Calculated properties

Within HISS+SOC, Ti2SSe2Te (P3m1) is found to have a density of states within about 0.2 eV of the Fermi level of 0.216 states/eV per atom.
Within PBEsol, ordered Mg0.375Cd0.125Zn0.5Te (P3m1) is found to have a bulk modulus of 43 GPa.
Within r2SCAN, CuBaGe3 (I4mm) is found to have a bulk modulus of 66 GPa.
La3SbBi2 (Immm) was studied in PET-OMat-S (machine-learned potential), where its highest zone-centre vibration of the computed cell equals 131.2 cm⁻¹.
Within r2SCAN, AlB2-type ZrB2 (-2.4% [1-100] uniaxial strain, lateral dimensions fixed) is found to have a mean distance to the nearest neighbour of 2.027 Å, a shortest distance from Zr to its first shell of neighbours of 2.519 Å and a longest distance from Zr to its first shell of neighbours of 2.541 Å.
Within r2SCAN, ordered Mg0.5Cd0.25Zn0.25Te (Cm) is found to have an electron effective mass of 0.17 m_e.
ordered GeS0.25Te0.75 (C2/m) was studied in r2SCAN, where its mean distance from the Ge site to its 6 nearest neighbours equals 2.920 Å.
ZnPbSe2 (P6_3mc) was studied in HSE06 (remark: doubtful: it includes the strain energy of another functional's geometry), where its formation energy equals -0.58 eV/atom.
Ga4N3P (Cm) was studied in HSE06, where its theoretical band gap equals 0.41 eV.
GaB4As4Sb (Imm2) was studied in PET-MAD-S 1.6 (machine-learned potential), where its elastic Debye temperature equals 522.0 K.
Within HSE06+D3(BJ), VSe2 (R3m) (at 1 gigapascals) is found to have a magnetic moment of 0.33 μB/atom.
LaRh2B2C (I4/mmm) was studied in HSE06, where its lowest optical phonon at the zone centre (negative if imaginary) equals 109.8 cm⁻¹.
ordered PbS0.6Se0.4 (Immm) was studied in PBEsol (remark: without LO-TO splitting), where its highest zone-center phonon equals 213 cm-1.
Within r2SCAN+rVV10, Ir2Nb3Zr3 (R32) (in the Ti3Nb3Ir2 lattice) is found to have a theoretical band gap of 0.00 eV.
HgP2 (P6_3/mmc) was studied in r2SCAN+D3(BJ), where its lowest optical phonon at the zone centre (negative if imaginary) equals 14.84 cm⁻¹.
Within PET-OMAD-S (machine-learned potential), MgAg2GeS4 (P-42m) is found to have a bulk modulus of 62 GPa.
SnAl2Si3O11 (P1) was studied in SCAN+rVV10, where its electron effective mass equals 0.69 m_e.
ordered Si2.25Ge0.75N4 (P1) was studied in r2SCAN, where its density equals 3.777 g/cm³, its mean distance to the nearest neighbour equals 1.738 Å, its lattice constant a equals 5.692 Å, its lattice constant b equals 7.856 Å, its lattice constant c equals 7.877 Å and its mean distance from Si to its 4 nearest neighbours equals 1.737 Å.
RbCdP (P-6m2) was studied in HSE06, where its theoretical band gap equals 0.82 eV.
CSi3 (P3m1) was studied in r2SCAN+rVV10, where its density of states within about 0.4 eV of the Fermi level equals 0.157 states/eV per atom.
ordered Mg0.5Cd0.5S0.5Te0.5 (R3m) was studied in Hartree-Fock, where its theoretical band gap equals 6.97 eV.
Within LAK, Hg2Cd2Se3Te (Pm) (remark: doubtful: the gap is so narrow that the bands may be crossed or inverted) is found to have a theoretical smallest direct gap of 0.020 eV.
Within r2SCAN, V2Mg3O8 (Cmce) (-1% equibiaxial strain in (001)) is found to have a lattice constant a of 5.971 Å, a lattice constant b of 11.32 Å, a lattice constant c of 8.352 Å, a density of 3.562 g/cm³, a mean distance to the nearest neighbour of 1.785 Å and a shortest distance from V to its first shell of neighbours of 1.693 Å. Measurements on V2Mg3O8 (Cmce) find a = 6.061, b = 11.44, c = 8.312 Å (powder XRD, on the paper's own axes). Measurements on unstrained V2Mg3O8 (orthorhombic, Cmce) find a density of 3.473 g/cm³ (calculated from X-ray cell).
Within MACE-MPA-0 (machine-learned potential), AlY2LuO6 (P3m1) is found to have a formation energy of -3.34 eV/atom.
BaRhAu2 (R-3m) was studied in HSE06, where its formation energy equals -0.36 eV/atom.
Within PBEsol, CuNiSr2Sb2 (P-6m2) is found to have a bulk modulus of 59 GPa.
Rb2K3AgO2Te (Pmm2) was studied in PBEsol+D3(BJ), where its theoretical smallest direct gap equals 1.464 eV.
GaY4N5 (Immm) was studied in r2SCAN, where its volume equals 13.7 Å³/atom.
TlLi2AsO4 (I-42m) was studied in MACE-MPA-0 (machine-learned potential), where its elastic constant C44 equals 8.66 GPa, its Poisson's ratio (Hill average) equals 0.378, its longitudinal speed of sound in a polycrystal equals 3.716 km/s, its transverse speed of sound in a polycrystal equals 1.647 km/s and its elastic Debye temperature equals 228.8 K.
Within vdW-DF3-opt1, WPtAu (I4mm) is found to have a density of states within about 0.2 eV of the Fermi level of 0.524 states/eV per atom and a mean Fermi velocity of 5.730 10⁵ m/s.
Ba4AsCl5 (Immm) was studied in DD-PBE0, where its theoretical smallest direct gap equals 3.178 eV.
Within LDA, Cu2HgO3 (R-3m) (remark: doubtful: it includes the strain energy of another functional's geometry) is found to have a formation energy of -0.64 eV/atom.